{"compound": "monoclinic Ba₄Ce₂In₂O₁₁", "space_group": "No. 6", "method": "r2SCANh", "remark": "without LO-TO splitting", "highest zone-center phonon frequency [cm⁻¹]": 706}
{"compound": "monoclinic Ga₂Ge₂O₇", "space_group": "No. 15", "method": "DFT-HSE06", "remark": "without LO-TO splitting", "highest zone-center phonon frequency [cm⁻¹]": 950}
{"compound": "MgFeCr4O8", "space_group": "F-43m", "method": "r2SCAN+U", "remark": "without LO-TO splitting", "highest zone-center phonon frequency [cm⁻¹]": 683}
{"compound": "BiNiO3", "space_group": "P-1", "method": "r2SCAN+U", "remark": "without LO-TO splitting", "highest zone-center phonon frequency [cm⁻¹]": 559}
{"compound": "Fe15O16", "space_group": "P1", "method": "r2SCAN+U", "remark": "without LO-TO splitting", "highest zone-center phonon frequency [cm⁻¹]": 610}
{"compound": "brownmillerite Sr₂Fe₂O₅", "space_group": "No. 46", "method": "r2SCAN+U", "remark": "without LO-TO splitting", "highest zone-center phonon frequency [cm⁻¹]": 695, "lab value": "highest zone-centre phonon = 660 cm⁻¹ (Raman)"}
{"compound": "trigonal Ca₃Ga₃SbSi₂O₁₄", "space_group": "No. 150", "method": "r2SCANh", "remark": "without LO-TO splitting", "highest zone-center phonon frequency [cm⁻¹]": 1009}
{"compound": "cubic KBaCoF₆", "space_group": "No. 216", "method": "r2SCAN+U", "remark": "without LO-TO splitting", "highest zone-center phonon frequency [cm⁻¹]": 585}
{"compound": "monoclinic barium tellurite", "space_group": "No. 11", "method": "DFT-HSE06", "remark": "without LO-TO splitting", "highest zone-center phonon frequency [cm⁻¹]": 769, "lab value": "highest zone-centre phonon = 750 cm⁻¹ (infrared absorption)"}
{"compound": "rhombohedral MgMnO₃", "space_group": "No. 148", "method": "r2SCAN+U", "remark": "without LO-TO splitting", "highest zone-center phonon frequency [cm⁻¹]": 689}
{"compound": "Hf15SiO32", "space_group": "P1", "method": "DFT-r2SCAN", "remark": "without LO-TO splitting", "highest zone-center phonon frequency [cm⁻¹]": 819}
{"compound": "double perovskite Ca₂ScTaO₆", "method": "r2SCANh", "remark": "without LO-TO splitting", "highest zone-center phonon frequency [cm⁻¹]": 826}
{"compound": "Ca2ZrTiSi2O10", "space_group": "P-1", "method": "PBE0", "remark": "without LO-TO splitting", "highest zone-center phonon frequency [cm⁻¹]": 996}
{"compound": "orthorhombic indium(II) chloride", "space_group": "No. 52", "method": "r2SCANh", "remark": "without LO-TO splitting", "highest zone-center phonon frequency [cm⁻¹]": 333}
{"compound": "alpha-alumina", "space_group": "No. 167", "method": "PBE0", "remark": "without LO-TO splitting", "highest zone-center phonon frequency [cm⁻¹]": 762, "lab value": "highest zone-centre phonon = 751 cm⁻¹ (corundum, ceramic, Raman backscattering)"}
{"compound": "tetragonal BeCdGe₂P₄", "space_group": "No. 82", "method": "r2SCANh", "remark": "without LO-TO splitting", "highest zone-center phonon frequency [cm⁻¹]": 525}
{"compound": "tetragonal ordered AlSb₀.₅P₀.₅", "space_group": "No. 115", "method": "HSEsol", "remark": "without LO-TO splitting", "highest zone-center phonon frequency [cm⁻¹]": 397}
{"compound": "Ti3GeO8", "space_group": "Cmmm", "method": "r2SCANh", "remark": "without LO-TO splitting", "highest zone-center phonon frequency [cm⁻¹]": 836}
{"compound": "Ga3AlN4", "space_group": "Cm", "method": "DFT-r2SCAN", "remark": "without LO-TO splitting", "highest zone-center phonon frequency [cm⁻¹]": 712}
{"compound": "monoclinic NaGaVO₄", "space_group": "No. 13", "method": "r2SCAN+U", "remark": "without LO-TO splitting", "highest zone-center phonon frequency [cm⁻¹]": 711}
{"compound": "cubic ordered Ga₀.₂₅Al₀.₇₅As", "space_group": "No. 215", "method": "HSEsol", "remark": "without LO-TO splitting", "highest zone-center phonon frequency [cm⁻¹]": 387}
{"compound": "rhombohedral PbSnTe₂", "space_group": "No. 166", "method": "r2SCAN+rVV10", "remark": "without LO-TO splitting", "highest zone-center phonon frequency [cm⁻¹]": 111, "lab value": "Pb0.5Sn0.5Te (alloy, cubic rocksalt, Fm-3m): highest zone-centre phonon = 29.04 cm⁻¹ (5 K, inelastic neutron scattering)"}
{"compound": "trigonal BiCuTe₂", "space_group": "No. 156", "method": "r2SCAN+rVV10", "remark": "without LO-TO splitting", "highest zone-center phonon frequency [cm⁻¹]": 162}
{"compound": "stannite-type Cu₂CdSiTe₄", "method": "HSEsol", "remark": "without LO-TO splitting", "highest zone-center phonon frequency [cm⁻¹]": 376}
{"compound": "orthorhombic Na₂CuAs", "space_group": "No. 63", "method": "HSEsol", "remark": "without LO-TO splitting", "highest zone-center phonon frequency [cm⁻¹]": 300}
{"compound": "orthorhombic zirconium molybdate", "space_group": "No. 31", "method": "r2SCANh", "remark": "without LO-TO splitting", "highest zone-center phonon frequency [cm⁻¹]": 1038}
{"compound": "monoclinic Cu₂NiSiO₅", "space_group": "No. 12", "method": "r2SCAN+U", "remark": "without LO-TO splitting", "highest zone-center phonon frequency [cm⁻¹]": 971}
{"compound": "YScO3", "space_group": "Ibca", "method": "PBE0", "remark": "without LO-TO splitting", "highest zone-center phonon frequency [cm⁻¹]": 645}
{"compound": "tetragonal Ga₄GeSb₂Se", "space_group": "No. 121", "method": "DFT-r2SCAN", "remark": "without LO-TO splitting", "highest zone-center phonon frequency [cm⁻¹]": 265}
{"compound": "monoclinic ordered Ta₀.₅Nb₀.₅ON", "space_group": "No. 12", "method": "DFT-r2SCAN", "remark": "without LO-TO splitting", "highest zone-center phonon frequency [cm⁻¹]": 953}
{"compound": "BiGa2S4", "space_group": "P4/nnc", "method": "r2SCANh", "remark": "without LO-TO splitting", "highest zone-center phonon frequency [cm⁻¹]": 406}
{"compound": "rhombohedral Al₃CrO₆", "space_group": "No. 146", "method": "r2SCAN+U", "remark": "without LO-TO splitting", "highest zone-center phonon frequency [cm⁻¹]": 741}